Simulation summary

When the (010) surface of SmAsTe (space group Pnma) (4.0 Å film) is calculated with SevenNet-l3i5 (machine-learned potential), the surface formation energy is 0.6 J m-2.
We ran optPBE-vdW on a neutral V vacancy in a sheet of VSe2 (36-atom cell, V-rich) (remark: doubtful: it includes the strain energy of another functional's geometry) and found that its E_f is 4.4 eV.
We ran rMS-RPBEl on tetragonal intermetallic FePd₂Au (space group P4/mmm, tetragonal) and found that its magnetic moment is 1.0 Bohr magnetons per atom.
When a (010) slab of orthorhombic BaCaO₂ (barium calcium oxide) (space group Pnma, orthorhombic) (film thickness 3.7 Å) is calculated with DFT-HSE06, the theoretical energy gap is 2.3 eV.
When orthorhombic intermetallic Mo₆Ag(100) surface (space group Fmmm, orthorhombic) (film thickness 7.8 Å) is calculated with AM05 (remark: doubtful: it includes the strain energy of another functional's geometry), the surface formation energy is 3.1 J m-2.
We ran PBEsol+DMFT on a neutral H interstitial in Co3PdN (space group Pm-3m) (35-atom cell) and found that its highest long-lived on-site d-electron moment in the paramagnetic (PM) phase is 1.097 Bohr magnetons and its maximum equal-time d-shell moment is 1.702 Bohr magnetons.
We ran DFT-r2SCAN on tetragonal intermetallic ZrTiSn(001) surface (space group I4/mmm, tetragonal) (film thickness 7.8 Å) and found that its magnetic moment is 0.7 Bohr magnetons per atom.
We ran MS-PBEl on a Zn_Ag center (next to 9 Ag and 1 Sc) in tetragonal intermetallic ScAg₅ (space group P4/mmm, tetragonal) (substituted fraction x = 1/20) (remark: doubtful: it includes the strain energy of another functional's geometry) and found that its substitutional energy is -0.1 eV.
When a (100) slab of monoclinic Hg₃Zn₂Te₅ (mercury zinc telluride) (space group C2, monoclinic) (film thickness 15.0 Å) is calculated with DFT-PBEsol, the IP is 5.3 eV.
When tetragonal intermetallic CoNi₂Cu₂Al₅(110) surface (space group P4mm, tetragonal) (film thickness 4.1 Å) is calculated with DFT-PBEsol, the work function φ is 4.8 eV.
We ran RS-DDH on a neutral V_Se center (next to 3 Sn) in hexagonal SnZnSe₂ (tin zinc selenide) (space group P6₃mc, hexagonal) (32-atom supercell) and found that its theoretical widest band gap in the vicinity of the Fermi level is 1.319 eV and its theoretical E_gap (HOMO-LUMO) is 1.319 eV.
When tetragonal intermetallic Y₂ScRh₃(110) surface (space group P4/mmm, tetragonal) (film thickness 9.3 Å) is calculated with DFT-PBEsol, the surface formation energy is 1.5 J m-2.
When undoped MgCu2SiS4 (Pmn21) is measured, the band gap is 3.2 eV (powder, UV/Vis/NIR diffuse reflectance). When an As_Cu center in wurtzite-stannite MgCu₂SiS₄ (substituted fraction x = 1/8) is calculated with DFT-HSE06, the theoretical widest band gap in the vicinity of the Fermi level is 2.304 eV and the theoretical E_gap (HOMO-LUMO) is 2.304 eV.
We ran DFT-PBEsol on tetragonal intermetallic Sr₂Pd₂Ag (space group P4/mbm, tetragonal) and found that its frequency of the lowest Γ-point optical mode (negative values denote imaginary frequencies) is 44.96 1/cm.
When a neutral V_P center in orthorhombic As1 Be1 Ge1 P1 (space group I2₁2₁2₁, orthorhombic) (64-site supercell, all Δμ = 0 relative to the elemental phases) is calculated with MACE-MPA-0 (machine-learned potential), the E_f is 2.1 eV.
We ran r2SCAN+D3(BJ) on a nanosheet of monoclinic As1 P5 (space group Cm, monoclinic) (1L) (remark: doubtful) and found that its IP is 5.2 eV.